Simulation summary

Formula, Space group, Case, Functional, Remark, Result, measured
HfGeN2, P-6m2, -, r²SCAN, doubtful, "near-Fermi-level density of states (DOS, window half-width ≈ 0.2 eV) 0.170 states/eV per atom; average vF 2.363 10⁵ m/s", -
Heusler LiPd2Ge, Fm-3m, "-3% uniaxial strain along [001], other dimensions held", r²SCAN, -, "near-Fermi-level density of states (DOS, window half-width ≈ 0.2 eV) 0.411 states/eV per atom; average vF 7.626 10⁵ m/s; isotropically averaged Drude plasma energy 7.430 eV; ωp (basal plane) 7.660 eV; bare c-axis plasma frequency ωp,c 6.946 eV; product of resistivity and electron mean free path, averaged over directions 7.680 10⁻¹⁶ Ω m²", -
C15 CaPt₂, -, -, LDA+SOC, -, "near-Fermi-level density of states (DOS, window half-width ≈ 0.2 eV) 0.688 states/eV per atom", -
hcp cadmium, -, +1.5% (101̄0) biaxial strain, r²SCAN, doubtful, "near-Fermi-level density of states (DOS, window half-width ≈ 0.2 eV) 0.227 states/eV per atom; E(ε) − E(0) 2.695 meV/atom", -
hexagonal nickel nitride, -, -, PBEsol, -, "near-Fermi-level density of states (DOS, window half-width ≈ 0.2 eV) 0.559 states/eV per atom", -
Heusler LiRhGa₂, -, -, LDA (VWN), -, "near-Fermi-level density of states (DOS, window half-width ≈ 0.2 eV) 0.390 states/eV per atom; average vF 8.111 10⁵ m/s", -
B2 GaRu, Pm3̄m, -, PBEsol, -, "near-Fermi-level density of states (DOS, window half-width ≈ 0.2 eV) 0.890 states/eV per atom; average vF 4.819 10⁵ m/s; G_Hill 103.0 GPa; Young's modulus (Voigt–Reuss–Hill average) 268.7 GPa; C11 330.9 GPa; C12 176.8 GPa", -
Pt7Li, Fm-3m, on the lattice of Pt7Cu, PBE, -, "near-Fermi-level density of states (DOS, window half-width ≈ 0.2 eV) 1.155 states/eV per atom", -
IrO2, P42/mnm, -1.2% biaxial strain in the (001) plane, BLYP, -, "near-Fermi-level density of states (DOS, window half-width ≈ 0.2 eV) 0.535 states/eV per atom; E(ε) − E(0) 4.649 meV/atom; average of the two in-plane principal stresses (tension taken as positive) -5.172 GPa", -
inverse perovskite Sc₃InC, -, -, PBEsol, doubtful, "near-Fermi-level density of states (DOS, window half-width ≈ 0.2 eV) 0.152 states/eV per atom", -
ZrC₂, P6/mmm, -, r2SCAN+SOC, -, "near-Fermi-level density of states (DOS, window half-width ≈ 0.2 eV) 0.292 states/eV per atom; average vF 8.550 10⁵ m/s", -
L21 TiCu₂Al, -, -, WC, -, "near-Fermi-level density of states (DOS, window half-width ≈ 0.2 eV) 0.419 states/eV per atom; average vF 5.035 10⁵ m/s", -
B2 TaW, -, -, r²SCAN, -, "near-Fermi-level density of states (DOS, window half-width ≈ 0.2 eV) 0.707 states/eV per atom; average vF 6.949 10⁵ m/s; isotropically averaged Drude plasma energy 8.098 eV; product of resistivity and electron mean free path, averaged over directions 6.168 10⁻¹⁶ Ω m²", -
fcc copper, -, "-2.4% biaxial strain in (001), no Poisson relaxation", PBEsol, -, "near-Fermi-level density of states (DOS, window half-width ≈ 0.2 eV) 0.290 states/eV per atom; average vF 11.00 10⁵ m/s; isotropically averaged Drude plasma energy 9.307 eV; ωp (basal plane) 9.300 eV; bare c-axis plasma frequency ωp,c 9.319 eV; product of resistivity and electron mean free path, averaged over directions 6.293 10⁻¹⁶ Ω m²", "unstrained Cu (Fm-3m): plasma energy 8.8 eV (Drude fit to optical data), plasma energy 8.8 eV (by fitting optical data)"
CuRu₃, P4/mmm, -, LDA, -, "near-Fermi-level density of states (DOS, window half-width ≈ 0.2 eV) 1.226 states/eV per atom; average vF 3.968 10⁵ m/s", -
Ti₃NbCN₃, P4mm, cell parameters taken from Ti₃HfCN₃, PBEsol, -, "near-Fermi-level density of states (DOS, window half-width ≈ 0.2 eV) 0.397 states/eV per atom", -
B2 LuZn, Pm3̄m, -, optB88-vdW, -, "near-Fermi-level density of states (DOS, window half-width ≈ 0.2 eV) 0.891 states/eV per atom; average vF 3.899 10⁵ m/s", -
TiMoN₂, P6₃/mmc, -, PBEsol, -, "near-Fermi-level density of states (DOS, window half-width ≈ 0.2 eV) 0.585 states/eV per atom; G_Hill 224.6 GPa; Young's modulus (Voigt–Reuss–Hill average) 549.9 GPa; C11 572.2 GPa; C12 195.2 GPa; C13 169.9 GPa", -
LaAl₂Ge₂, P3̄m1, -, WC, -, "near-Fermi-level density of states (DOS, window half-width ≈ 0.2 eV) 0.379 states/eV per atom", -
zirconium monosulfide, P4/nmm, +6.75% shear deformation between [100] and [001], PBEsol, -, "near-Fermi-level density of states (DOS, window half-width ≈ 0.2 eV) 0.645 states/eV per atom; isotropically averaged Drude plasma energy 6.107 eV; product of resistivity and electron mean free path, averaged over directions 8.611 10⁻¹⁶ Ω m²; E(ε) − E(0) 8.523 meV/atom; shear stress τ 2.455 GPa", -
hcp lutetium, -, -, r²SCAN, -, "near-Fermi-level density of states (DOS, window half-width ≈ 0.2 eV) 1.652 states/eV per atom; average vF 3.014 10⁵ m/s; isotropically averaged Drude plasma energy 4.101 eV; ωp (basal plane) 3.427 eV; bare c-axis plasma frequency ωp,c 5.193 eV; product of resistivity and electron mean free path, averaged over directions 10.14 10⁻¹⁶ Ω m²", -
Ti₂RhCu, P4mm, -, PBEsol, "doubtful: the average over energy may be far from the value at the Fermi level itself, and can even change the other way", "near-Fermi-level density of states (DOS, window half-width ≈ 0.2 eV) 0.843 states/eV per atom", -
zinc selenide, P6₃/mmc, -, TPSS, doubtful, "near-Fermi-level density of states (DOS, window half-width ≈ 0.2 eV) 0.063 states/eV per atom", -
LuZnSn, F4̄3m, -, PBEsol, -, "near-Fermi-level density of states (DOS, window half-width ≈ 0.2 eV) 0.519 states/eV per atom; average vF 6.415 10⁵ m/s; G_Hill 27.02 GPa; Young's modulus (Voigt–Reuss–Hill average) 71.61 GPa; C11 118.0 GPa; C12 43.47 GPa", -
HfMoSi, P3m1, -, revPBE, -, "near-Fermi-level density of states (DOS, window half-width ≈ 0.2 eV) 0.518 states/eV per atom; average vF 4.230 10⁵ m/s", -
CdSnS₂, P6̄m2, -, PBE, -, "near-Fermi-level density of states (DOS, window half-width ≈ 0.2 eV) 0.107 states/eV per atom", -
TiIn2, I4/mmm, -, PBE, doubtful, "near-Fermi-level density of states (DOS, window half-width ≈ 0.2 eV) 0.529 states/eV per atom", -
B2 ZrRu, Pm-3m, -, LAK, -, "near-Fermi-level density of states (DOS, window half-width ≈ 0.2 eV) 0.227 states/eV per atom; average vF 7.057 10⁵ m/s; G_Hill 91.43 GPa; Young's modulus (Voigt–Reuss–Hill average) 233.5 GPa; C11 347.1 GPa; C12 88.17 GPa", -
cubic tantalum carbide, -, -1.6% (001) biaxial strain, PBE, -, "near-Fermi-level density of states (DOS, window half-width ≈ 0.2 eV) 0.312 states/eV per atom; average vF 9.591 10⁵ m/s; E(ε) − E(0) 15.21 meV/atom; average of the two in-plane principal stresses (tension taken as positive) -13.84 GPa", -
fluorite-type AuGa₂, -, at 5 gigapascals, WC, -, "near-Fermi-level density of states (DOS, window half-width ≈ 0.2 eV) 0.285 states/eV per atom; average vF 11.46 10⁵ m/s", -
alpha-gallium, -, at 5 gigapascals, PBEsol, -, "near-Fermi-level density of states (DOS, window half-width ≈ 0.2 eV) 0.178 states/eV per atom; isotropically averaged Drude plasma energy 6.056 eV; product of resistivity and electron mean free path, averaged over directions 16.73 10⁻¹⁶ Ω m²", -
hcp Re, P63/mmc, -1.5% biaxial strain in the (10-10) plane, PBE, -, "near-Fermi-level density of states (DOS, window half-width ≈ 0.2 eV) 0.840 states/eV per atom; E(ε) − E(0) 14.14 meV/atom; average of the two in-plane principal stresses (tension taken as positive) -10.33 GPa", -